Within PBE, In2GaAlO6 in R3 (uniaxially strained by +2.4% along [1-100]) is found to have a computed smallest direct gap of 1.860 eV.
Within PET-OMat-S (machine-learned potential), NbCrSi in P-62m is found to have a volume of 14.2 Å³/atom.
Within PBEsol, copper(II) oxide (CuO) in P63/mmc is found to have a density of 5.309 g/cm³, a mean distance to the nearest neighbour of 1.845 Å, a lattice constant a of 3.193 Å and a mean distance from the O site to its first shell of neighbours of 2.148 Å. Experimentally, CuO (C2/c) has a density of 6.5 g/cm³ (298 K).
Within MACE-MPA-0 (machine-learned potential), AuAgHg2 in Fm-3m is found to have a volume of 20.3 Å³/atom.
Within PBEsol, In2ScAlO6 in I4/m (pressurized to 4 GPa) (remark: doubtful) is found to have a hole mass (harmonic mean over directions) of 1.004 m_e.
Within HSE06, carborundum (SiC) in P3m1 is found to have a computed smallest direct gap of 3.923 eV. Experimentally, SiC (cubic, F-43m) has a smallest direct gap of 6.0 eV (300 K).
Within PET-OMat-S (machine-learned potential), hexagonal gadolinium(III) oxide in P-3m1 is found to have a bulk modulus of 137 GPa. As measured, Gd2O3 (cubic C-type, Ia-3) has a bulk modulus of 188 GPa (pressure derivative fixed at 4).
Pd6Ge2Si in P-6 ((0001) biaxial strain, ε = +0.5%) was studied in PBEsol, where its volume equals 14.5 Å³/atom.
RuCuAl2 in P4/mmm ((100) biaxial strain, ε = -3%) was studied in PET-OMat-S (machine-learned potential), where its lowest optical phonon at the zone centre (negative if imaginary) equals 148.6 cm⁻¹.
hexagonal diamond Si in P63/mmc (-0.5% biaxial strain in the (10-10) plane) was studied in GW (G0W0@LDA), where its computed band gap equals 0.94 eV. As measured, unstrained Si (4-layer polytype, P63/mmc) has a band gap of 1.2 eV (optical transmission).
Lu2AgTl in Fm-3m (pressurized to 4.5 GPa) was studied in PBEsol, where its computed band gap equals 0.00 eV.
Within HSE06@PBE, MgZn2Te3 in P3m1 is found to have a computed smallest direct gap of 2.272 eV.
InGaAlP3 in Cm was studied in PBE, where its volume equals 22.6 Å³/atom.
B2NP in R3m (+2.4% uniaxial strain along [0001]) was studied in PET-MAD-S 1.6 (machine-learned potential), where its volume equals 9.0 Å³/atom.
NaTaS3 in Cc (pressurized to 2 GPa) was studied in MACE-MPA-0 (machine-learned potential), where its enthalpy relative to the R3m structure equals -69.05 meV/atom.
Within LDA, YGaAl2N4 in C2/m (uniaxially strained by -0.5% along [100]) is found to have a volume of 9.9 Å³/atom.
Within PET-OMAD-S (machine-learned potential), SiGe9 in Cm is found to have a formation energy of 0.00 eV/atom.
Within r2SCAN+rVV10, NbW2MoSe8 in Pmm2 is found to have a formation energy of -0.73 eV/atom.
Within r2SCAN, HgCoVO4 in Cmcm is found to have a largest spin moment on one atom of 2.690 μB.
InAlAsSb in Pmm2 (uniaxially strained by +1.2% along [001]) was studied in SCAN, where its volume equals 28.6 Å³/atom.
Within SevenNet-0+D3(BJ) (machine-learned potential), K2BaMgP2O8 in P-3m1 is found to have a formation energy of -2.71 eV/atom.
NbTaN2 in P-3m1 was studied in rev-vdW-DF2 (remark: without LO-TO splitting), where its highest zone-center phonon equals 517 cm-1.
Within PET-OMat-S+D3(BJ) (machine-learned potential), α-cristobalite silicon dioxide in P41212 (strained +3.38% in shear between [110] and [001]) is found to have an energy relative to the unstrained cell of 3.466 meV/atom and a shear stress of 2.348 GPa.
CuGaCd in Pmmm ((001) biaxial strain, ε = -2.25%) was studied in PBEsol, where its density of states within about 0.2 eV of the Fermi level equals 0.301 states/eV per atom and its mean Fermi velocity equals 10.60 10⁵ m/s.